Computed values

According to r2SCAN, TiW2 [I4/mmm] has a D(E) averaged from about 0.2 eV below to about 0.2 eV above E_F of 0.933 states/eV per atom, a mean Fermi speed of 4.339 10⁵ m/s, a direction-averaged Drude plasma frequency of 6.112 eV, a Drude plasma frequency for light polarized in the basal plane of 6.811 eV, a Drude plasma frequency for light polarized along c of 4.391 eV and a direction-averaged ρλ of 7.011 10⁻¹⁶ Ω m².
According to r2SCAN+SOC, hexagonal HfTaCu₂ [P6̄m2] (on the lattice of TiTaCu2) has a D(E) averaged from about 0.2 eV below to about 0.2 eV above E_F of 0.660 states/eV per atom and a mean Fermi speed of 3.311 10⁵ m/s.
According to PBEsol, SrPb [Cmcm] (on the lattice of SrSn) has a D(E) averaged from about 0.2 eV below to about 0.2 eV above E_F of 0.464 states/eV per atom.
According to LDA, B2 nickel monoaluminide [Pm3̄m] has a D(E) averaged from about 0.2 eV below to about 0.2 eV above E_F of 0.397 states/eV per atom, a mean Fermi speed of 7.592 10⁵ m/s, a Voigt–Reuss–Hill shear modulus of 82.89 GPa, a Young's modulus (Voigt–Reuss–Hill average) of 216.4 GPa, a C11 of 239.4 GPa and a C12 of 157.8 GPa. When it is measured, the shear modulus is 71.5 GPa (polycrystal, 295 K), the Young's modulus is 184 GPa (293 K), the C11 is 212 GPa (B2, single crystal, 298 K) and the C12 is 135.4 GPa (single crystal).
At the PBEsol level, tetragonal TiTaC₂ [P4/mmm] (on the lattice of ZrTaC2) shows a D(E) averaged from about 0.2 eV below to about 0.2 eV above E_F of 0.332 states/eV per atom, a mean Fermi speed of 6.309 10⁵ m/s, a direction-averaged Drude plasma frequency of 5.817 eV, a Drude plasma frequency for light polarized in the basal plane of 5.809 eV, a Drude plasma frequency for light polarized along c of 5.832 eV and a direction-averaged ρλ of 10.07 10⁻¹⁶ Ω m².
At the r2SCAN+SOC level, tetragonal IrCu₂ [I4/mmm] shows a D(E) averaged from about 0.2 eV below to about 0.2 eV above E_F of 0.657 states/eV per atom and a mean Fermi speed of 4.106 10⁵ m/s.
According to PBE, ThCr2Si2-type BaPd₂As₂ has a D(E) averaged from about 0.2 eV below to about 0.2 eV above E_F of 0.432 states/eV per atom.
According to r2SCAN, Ti₂CSn MAX phase [P6₃/mmc] (-1% uniaxial strain along [0001]) has a D(E) averaged from about 0.2 eV below to about 0.2 eV above E_F of 0.427 states/eV per atom, an energy relative to the unstrained structure of 1.185 meV/atom and a σ_uniaxial (tensile > 0) of -2.561 GPa.
At the PBEsol level, tetragonal Ta₃Mo [P4/mmm] shows a D(E) averaged from about 0.2 eV below to about 0.2 eV above E_F of 1.102 states/eV per atom, a mean Fermi speed of 5.482 10⁵ m/s, a Voigt–Reuss–Hill shear modulus of 59.86 GPa, a Young's modulus (Voigt–Reuss–Hill average) of 164.9 GPa, a C11 of 300.6 GPa and a C12 of 193.1 GPa.
At the revPBE level, PtRh [R-3m] shows a D(E) averaged from about 0.2 eV below to about 0.2 eV above E_F of 1.838 states/eV per atom and a mean Fermi speed of 3.976 10⁵ m/s.
At the PBE level, TiTaRu2 [P4/mmm] shows a D(E) averaged from about 0.2 eV below to about 0.2 eV above E_F of 0.769 states/eV per atom and a mean Fermi speed of 3.484 10⁵ m/s.
At the PBE level, trigonal AlWCO [P3m1] (on the lattice of AlWCN) shows a D(E) averaged from about 0.2 eV below to about 0.2 eV above E_F of 0.560 states/eV per atom and a mean Fermi speed of 2.382 10⁵ m/s.
According to revPBE, cubic TiMo [Pm3̄m] has a D(E) averaged from about 0.2 eV below to about 0.2 eV above E_F of 1.691 states/eV per atom, a mean Fermi speed of 4.219 10⁵ m/s, a direction-averaged Drude plasma frequency of 8.637 eV and a direction-averaged ρλ of 3.646 10⁻¹⁶ Ω m².
At the PBEsol level, trigonal AuCu₂In [P3m1] (on the lattice of AuAg2In) shows a D(E) averaged from about 0.2 eV below to about 0.2 eV above E_F of 0.302 states/eV per atom, a direction-averaged Drude plasma frequency of 6.760 eV, a Drude plasma frequency for light polarized in the basal plane of 6.872 eV, a Drude plasma frequency for light polarized along c of 6.529 eV, a direction-averaged ρλ of 11.16 10⁻¹⁶ Ω m² and a basal-plane resistivity scaling figure of merit (ρ_0λ) of 10.44 10⁻¹⁶ Ω m².
According to rVV10, body-centered cubic elemental sodium (+1% biaxial strain in the (110) plane) has a D(E) averaged from about 0.2 eV below to about 0.2 eV above E_F of 0.444 states/eV per atom, a mean Fermi speed of 10.90 10⁵ m/s, a direction-averaged Drude plasma frequency of 6.151 eV and a direction-averaged ρλ of 13.64 10⁻¹⁶ Ω m². As measured, unstrained Na (Im-3m) has a plasma energy of 5.91 eV (from optical plasma edge, core polarisation neglected).
At the PBE level, tetragonal diplatinum silicide shows a D(E) averaged from about 0.2 eV below to about 0.2 eV above E_F of 0.255 states/eV per atom, a mean Fermi speed of 10.45 10⁵ m/s, a direction-averaged Drude plasma frequency of 7.038 eV, a Drude plasma frequency for light polarized in the basal plane of 5.902 eV, a Drude plasma frequency for light polarized along c of 8.883 eV and a direction-averaged ρλ of 11.28 10⁻¹⁶ Ω m².